Simulation summary

[GFN1-xTB (tight binding)] Si (elemental silicon), 2D slab: calculated bandgap energy = 0.00 eV
[GW (G0W0 from PBE)] antifluorite dirubidium selenide (Fm3̄m): calculated smallest direct gap = 3.608 eV
[DFT (r2SCAN)] Y₃Ni₁₃B₂ (P6/mmm): net magnetic moment μ = 0.10 μB per atom [measured: Y3Ni13B2 (phase not stated): saturation moment per atom 0.0139 μB (5 K, in 5 T, weak ferromagnetism)]
[DFT (r2SCAN)] β-carborundum: reciprocal of the direction-averaged inverse hole effective mass = 0.477 m_e [measured: hole mass 0.45 m_e (3C)]
[DFT (r2SCAN)] FeI₃O₉ (P6₃) (remark: not the ground state): net magnetic moment μ = 0.38 μB per atom
[DFT (PBEsol)] stannite-type copper iron tin selenide, (001)-plane biaxial strain: +1.5%: lattice parameter a = 5.750 angstrom, unit-cell parameter c = 10.85 angstrom, mass density = 5.717 g/cm^3, avg. NN distance rNN = 2.408 angstrom, smallest first-neighbour distance of selenium = 2.366 angstrom, first-shell Se bond distance (max.) = 2.653 angstrom [measured: unstrained Cu2FeSnSe4 (stannite, I-42m): a = 5.664, c = 11.33 Å (300 K); unstrained Cu2FeSnSe4 (tetragonal, I-42m): density 5.6 g/cm³]
[vdW-DF-C09] CdCl2-type nickel dichloride (R3̄m): net magnetic moment μ = 0.67 μB per atom
[WC] PdCoGe₄ (R3̄m), 10 GPa: electronic DOS in a window of about ±0.2 eV centered on the Fermi energy = 0.315 states/eV per atom
[DFT (r2SCAN)] In₈AsPSb₆ (Imm2), uniaxial strain ε = +1.5% along [100] (remark: doubtful: the gap is so narrow that the bands may be crossed or inverted): calculated smallest direct gap = 0.065 eV
[MACE-MPA-0 (machine-learned potential)] ScNbC₂ (R3̄m): formation enthalpy = -0.64 eV/atom
[PET-OMat-S (machine-learned potential)] Ir₂NbMoO₈ (Pm): softest optical mode frequency at q = 0 (negative if unstable) = -79.66 cm-1
[DFT (PBEsol)] Cd₄SSe₂Te (Pm), +2.25% (010) biaxial strain, out-of-plane dimension fixed (remark: doubtful): ΔE vs. the undeformed cell = 9.668 meV/atom
[DFT (PBEsol)] ordered ReSe₁.₅S₀.₅, 2D slab, +0.75% in-plane biaxial strain (remark: doubtful): electron effective mass m* = 1.12 m_e
[GFN1-xTB (tight binding)] ordered AlP₀.₅As₀.₅ (R3m), uniaxial strain ε = -0.5% along [11̄00]: mean atomic volume = 21.4 Å³/atom
[DFT (PBEsol)] Ge2STe (Cm): lattice parameter a = 7.136 angstrom, unit-cell edge length b = 3.981 angstrom, unit-cell parameter c = 6.800 angstrom, mass density = 5.553 g/cm^3, avg. NN distance rNN = 2.590 angstrom, ∠(a, c) of the conventional cell = 109.3 degrees
[WC] hcp Sc (P63/mmc), +2.25% biaxial strain in the (10-10) plane: mean atomic volume = 24.3 Å³/atom [measured: unstrained Sc (P63/mmc): volume 24.97 Å³/atom (diffraction)]
[Buckingham (force field)] titanium(IV) oxide-B, +1.6% (001) biaxial strain, out-of-plane dimension fixed: ΔE vs. the undeformed cell = 7.778 meV/atom, average in-plane stress (tensile positive) = 6.220 GPa
[DFT (PBEsol)] Ti₂VCN₂ (C2/m): mean atomic volume = 9.2 Å³/atom
[GFN1-xTB (tight binding)] SnSi5C6 (P3m1), +1.5% uniaxial strain along [0001]: ΔE vs. the undeformed cell = 3.214 meV/atom, uniaxial stress σ (positive in tension) = 5.861 GPa
[DFT (r2SCAN)] KPtCoF₅ (Imma): net magnetic moment μ = 0.00 μB per atom
[DFT (PBE)] Ag2CuSn (Pm), +3.6% uniaxial strain along [010]: lattice parameter a = 5.097 angstrom, unit-cell edge length b = 4.838 angstrom, unit-cell parameter c = 5.862 angstrom, mass density = 9.145 g/cm^3, avg. NN distance rNN = 2.837 angstrom, smallest first-neighbour distance of silver = 2.805 angstrom
[DFT (PBE)] Hf₂Ge₂PI (P4mm): softest optical mode frequency at q = 0 (negative if unstable) = 67.19 cm-1
[DFT (PBEsol)] Sc₄CdPb (P6̄m2), uniaxial strain ε = +2% along [11̄00]: average strain perpendicular to the loading direction = -0.652 %
[DFT (LDA)] CoZnSe₂ (Cm) (remark: doubtful: it includes the strain energy of another functional's geometry): formation enthalpy = -0.22 eV/atom
[PBE+D3(BJ)] AlCl3 (C2/m), -1.2% biaxial strain in the (001) plane: mean atomic volume = 22.0 Å³/atom [measured: unstrained AlCl3 (C2/m): volume 22.09 Å³/atom (diffraction)]
[vdW-DF-cx] Mo₂PtNi (Pmmm): electronic DOS in a window of about ±0.2 eV centered on the Fermi energy = 0.843 states/eV per atom, average vF = 3.490 10⁵ m/s
[PET-OMat-S (machine-learned potential)] SrZrSi₂ (Amm2): VRH shear modulus G = 39.13 GPa, E_VRH = 94.24 GPa, Poisson's ratio (Voigt–Reuss–Hill average) = 0.204, polycrystalline P-wave velocity = 4.987 km/s, polycrystalline shear wave velocity = 3.040 km/s, Debye temperature ΘD from the average sound velocity = 351.3 K
[DFT (PBEsol)] InGaN2 (Cm), +1.5% uniaxial strain along [001]: reciprocal of the direction-averaged inverse hole effective mass = 0.185 m_e, ΔE vs. the undeformed cell = 2.196 meV/atom, uniaxial stress σ (positive in tension) = 3.676 GPa
[r2SCAN+rVV10] Nb₃HfO₈ (Imm2): mean atomic volume = 12.0 Å³/atom
[DFT (PBEsol)] ordered Ga₀.₂Al₀.₈P (R3m): mean atomic volume = 20.4 Å³/atom
[HSE06@PBE] monoclinic hafnium dioxide: calculated smallest direct gap = 5.916 eV [measured: smallest direct gap 5.61 eV (monoclinic, powder, 300 K, diffuse reflectance)]
[DFT (r2SCAN)] orthorhombic perovskite zinc metagermanate: mass density = 6.636 g/cm^3, avg. NN distance rNN = 1.917 angstrom, lattice parameter a = 5.083 angstrom, unit-cell edge length b = 7.324 angstrom, unit-cell parameter c = 5.002 angstrom, shortest Zn nearest-neighbor distance = 2.018 angstrom